First-principles data

crystal & space group & functional & result & experimental value \\
\hline
tetragonal ordered Hg$_{0.5}$Zn$_{0.5}$Te & I$\bar{4}$2d, no. 122 & Boltzmann equation in r²SCAN+rVV10 & share of the lattice thermal conductivity that is tunnelling between modes at 300 K by the Boltzmann equation in r2SCAN 8.21 %; ratio of the best direction's lattice thermal conductivity to the worst's at 300 K by the Boltzmann equation in r2SCAN 1.04; lattice thermal conductivity in its worst direction at 300 K by the Boltzmann equation in r2SCAN 1.05 W/(m K); mean width of the phonons, as a share of their frequency, at 300 K by the Boltzmann equation in r2SCAN 4.10 %; mean lattice thermal conductivity at 300 K by the Boltzmann equation in r2SCAN 1.07 W/(m K) & - \\
LuAgTe2 & P3m1 & Boltzmann equation in r²SCAN & share of the lattice thermal conductivity that is tunnelling between modes at 300 K by the Boltzmann equation in r2SCAN 14.49 %; ratio of the best direction's lattice thermal conductivity to the worst's at 300 K by the Boltzmann equation in r2SCAN 1.44; lattice thermal conductivity in its worst direction at 300 K by the Boltzmann equation in r2SCAN 0.64 W/(m K); mean width of the phonons, as a share of their frequency, at 300 K by the Boltzmann equation in r2SCAN 7.20 %; mean lattice thermal conductivity in r2SCAN at 300 K 0.825 W/(m K) & - \\
CuGaSiSe4 & I-4 & Boltzmann equation in r²SCAN & share of the lattice thermal conductivity that is tunnelling between modes at 300 K by the Boltzmann equation in r2SCAN 1.08 %; ratio of the best direction's lattice thermal conductivity to the worst's at 300 K by the Boltzmann equation in r2SCAN 1.41; lattice thermal conductivity in its worst direction at 300 K by the Boltzmann equation in r2SCAN 6.34 W/(m K); mean width of the phonons, as a share of their frequency, at 300 K by the Boltzmann equation in r2SCAN 1.43 %; mean lattice thermal conductivity at 300 K by the Boltzmann equation in r2SCAN 7.20 W/(m K) & - \\
3R-MoSe$_{2}$ & - & Boltzmann equation in r²SCAN+rVV10 & share of the lattice thermal conductivity that is tunnelling between modes at 300 K by the Boltzmann equation in r2SCAN 0.07 %; ratio of the lattice thermal conductivity in r2SCAN with dispersion forces at 300 K in the best direction to that in the worst 19.7; lattice thermal conductivity in its worst direction at 300 K by the Boltzmann equation in r2SCAN 2.51 W/(m K); mean width of the phonons, as a share of their frequency, in r2SCAN with dispersion forces at 300 K 0.3 %; mean lattice thermal conductivity at 300 K by the Boltzmann equation in r2SCAN 33.92 W/(m K) & MoSe2 (P63/mmc): thermal conductivity = 30 W/(m K) (in the basal plane, 295 K, frequency-domain magneto-optical Kerr effect) \\